Simulation summary

Crystal; Space group; Functional; Remark; Magnetic moment [Bohr magnetons per atom]; measured
Rb3Mo2O8; C2/m; r2SCAN+U; the magnetic order is undecided; 0.1; -
rutile MgF2; P42/mnm; r2SCAN+rVV10; -; 0.0; -
TcSi23O44(BO3); P1; DFT (r2SCAN); the magnetic order is undecided; 0.1; -
Ti6Al2O; Fm-3m; DFT (r2SCAN); -; 0.0; -
NaCa6O6(O2); P21/c; r2SCAN+U; the magnetic order is undecided; 0.1; -
MoGe2; C2/m; DFT (LDA); -; 0.0; -
Ni3AuN; Pm-3m; DFT (r2SCAN); -; 0.2; -
α-MnAs; P63/mmc; r2SCAN+rVV10; -; 1.8; saturation moment per atom = 1.7 μB (hexagonal NiAs-type, single crystal, 0 K, magnetization)
Cs3Ca2F7; P4/mmm; r2SCAN+rVV10; -; 0.0; -
Hf12HgTl2Pb4B6Bi3; P-6m2; r2SCAN+rVV10; -; 0.0; -
Hf5In3; P63/mcm; DFT (r2SCAN); -; 0.0; -
LiGeSi3As4; C2/m; r2SCAN+rVV10; -; 0.0; -
Li3LaGdNb19O32; P1; DFT (r2SCAN); the magnetic order is undecided; 0.1; -
CaNi2Ga2; I4/mmm; DFT (r2SCAN); the magnetic order is undecided; 0.0; -
Sr2Fe2GeO7; P21; r2SCAN+U; -; 0.0; -
ZnSc2Se4; Pnma; r2SCAN+rVV10; -; 0.0; -